Simulation summary

ordered Mg0.5Zn0.5O in Pm, -1% biaxial strain in the (010) plane by rigid-ion Morse (force field) => cell volume per atom 11.8 Å^3/atom
Hf4TiN5 in C2/m by SCAN => mean density of states in a window of roughly ±0.2 eV centred on EF 0.343 states/eV per atom
IrNi3Si4 in R3 by MACE-MPA-0 (machine-learned potential) => softest optical mode frequency at q = 0 (negative if unstable) 102.0 cm-1
TiZr3Hf2N6 in P3m1, -3.6% biaxial strain in the (0001) plane by PW91 => mean density of states in a window of roughly ±0.4 eV centred on EF 0.321 states/eV per atom
ordered InP0.25As0.75 in P3m1 by SevenNet-0 (machine-learned potential) => G_Hill 18.41 GPa, Young's modulus (Voigt–Reuss–Hill average) 48.45 GPa, C11 70.57 GPa, C12 33.47 GPa, C13 28.53 GPa, C33 72.10 GPa
stannite CoCu2SiS4, at 2.5 GPa by PBEsol => total magnetic moment per atom 0.00 μB/atom
GaInSbAs in R3m by PBE => mean density of states in a window of roughly ±0.2 eV centred on EF 0.115 states/eV per atom
fluorite hafnium oxide by LAK (remark: doubtful: it includes the strain energy of another functional's geometry) => ΔHf -3.84 eV/atom; vs experimental value: HfO2 (phase not stated): formation enthalpy = -3.78 eV/atom
SiO2 in P6222 by PBEsol => theoretical lowest direct bandgap 5.745 eV; vs experimental value: SiO2 (P42/mnm): optical gap = 8.75 eV (single crystal, 290 K, optical absorption threshold)
HfZrCN in R3m by PET-OMat-S (machine-learned potential) => ΔHf -1.45 eV/atom
In3NAs2 in P3m1 by PBEsol => cell volume per atom 23.5 Å^3/atom
SiSn in P63/mmc by revPBE => mean density of states in a window of roughly ±0.2 eV centred on EF 0.502 states/eV per atom